ordered ScIn0.5Ga0.5O3 (P-6m2), pressure: 6 GPa by DFT-PBEsol -> volume 11.5 Å^3/atom
ordered Cs0.25K0.75 (Fm-3m) by SevenNet-l3i5 (machine-learned potential) -> volume 94.3 Å^3/atom
ZrNiSi2 (Pmn2_1), +0.5% (001) biaxial strain by DFT-PBEsol -> volume 14.1 Å^3/atom
ZrTaGe2 (Pmm2), -1.6% strain applied along the [010] axis by DFT-PBE -> volume 18.3 Å^3/atom
InScO3 (P3m1) by DFT-PBEsol -> volume 11.7 Å^3/atom
CuPt-ordered InP0.5As0.5 (R3m), +0.5% strain applied along the [0001] axis by PBE+D3(BJ) -> volume 27.4 Å^3/atom
B11 ZrAg by PET-MAD-S 1.6 (machine-learned potential) -> volume 20.1 Å^3/atom; vs expt.: volume = 19.85 Å³/atom (diffraction)
ordered In0.5Ga0.25Al0.25N (Cm), -1% strain applied along the [100] axis by GFN1-xTB (tight binding) -> volume 14.7 Å^3/atom
ordered Cd0.2Zn0.8S (R3m) by DFT-PBEsol -> volume 20.2 Å^3/atom
Zr2TiN (P63/mmc) by MACE-MPA-0 (machine-learned potential) -> volume 17.0 Å^3/atom
GeFe2O4 (I-42m) by PET-OMat-S (machine-learned potential) (remark: not the ground state; doubtful: it relaxed to a cell whose proportions differ from the given one's by over 8%) -> volume 14.3 Å^3/atom; vs expt.: GeFe2O4 (Fd-3m): volume = 10.63 Å³/atom (diffraction)
Fe2Co2PtNi (P4mm), +2.4% (001) biaxial strain by MACE-MPA-0 (machine-learned potential) -> volume 12.4 Å^3/atom
SrMn2As2 (P-3m1) by DFT-PBEsol (remark: not the ground state) -> volume 19.7 Å^3/atom
α-MoB2 (P6/mmm), -3% biaxial strain in the (0001) plane by BLYP -> volume 8.8 Å^3/atom; vs expt.: unstrained MoB2 (P6/mmm): volume = 8.27 Å³/atom (diffraction)
2H-WSSe (P63mc) by rev-vdW-DF2 -> volume 19.4 Å^3/atom
trigonal Se by MS2 -> volume 29.4 Å^3/atom; vs expt.: volume = 27.26 Å³/atom (diffraction)
Lu2CdS4 thiospinel by DFT-PBE -> volume 24.6 Å^3/atom; vs expt.: volume = 23.41 Å³/atom (diffraction)
chalcopyrite ZnGeAs2 (I-42d), -1.5% biaxial strain in the (110) plane by DFT-r2SCAN -> volume 22.0 Å^3/atom; vs expt.: unstrained ZnGeAs2 (I-42d): volume = 22.40 Å³/atom (diffraction)
Ga5AlP6 (Pm) by GFN1-xTB (tight binding) -> volume 22.3 Å^3/atom
HfSn3Se8 (Cmmm), at 1 GPa by PET-OMAD-S (machine-learned potential) -> volume 24.6 Å^3/atom
GaAl5As6 (Pmm2) by DFT-PBEsol -> volume 22.9 Å^3/atom
Li2TaNbO6 (R-3), -1% biaxial strain in the (0001) plane by PET-OMat-S (machine-learned potential) -> volume 10.8 Å^3/atom
MgTiO3 (P4mm) by r2SCAN+D3(BJ)-ATM -> volume 12.3 Å^3/atom; vs expt.: MgTiO3 (R-3): volume = 10.25 Å³/atom (diffraction)
orthorhombic tridymite (SiO2) (C2221) by MS2 -> volume 15.2 Å^3/atom; vs expt.: volume = 15.08 Å³/atom (diffraction)
ScAl3O6 (Cm), +1.2% (100) biaxial strain by DFT-r2SCAN -> volume 10.4 Å^3/atom
ScNbCS (R3m), -2.4% strain applied along the [0001] axis by PET-OMAD-S (machine-learned potential) -> volume 13.7 Å^3/atom
TiNbAl2 (P3m1) by PET-MAD-S 1.6 (machine-learned potential) -> volume 16.9 Å^3/atom
spinel Mg2SiO4, +2% strain applied along the [001] axis by rigid-ion Morse (force field) -> volume 9.8 Å^3/atom; vs expt.: unstrained Mg2SiO4 (Fd-3m): volume = 9.36 Å³/atom (diffraction)
ordered InSe0.5S0.5 (P3m1), pressure: 4.5 GPa by PBE+D3(BJ) -> volume 24.8 Å^3/atom
hexagonal InN by DFT (LDA) -> volume 15.1 Å^3/atom; vs expt.: volume = 15.39 Å³/atom (diffraction)
Pt2Si (P6_3/mmc), pressure: 20 GPa by DFT (LDA) -> volume 13.2 Å^3/atom; vs expt.: Pt2Si (I4/mmm) at ambient pressure: volume = 15.49 Å³/atom (diffraction)
rock-salt YS (Fm-3m) by DFT-PBEsol -> volume 20.3 Å^3/atom; vs expt.: volume = 20.65 Å³/atom (diffraction)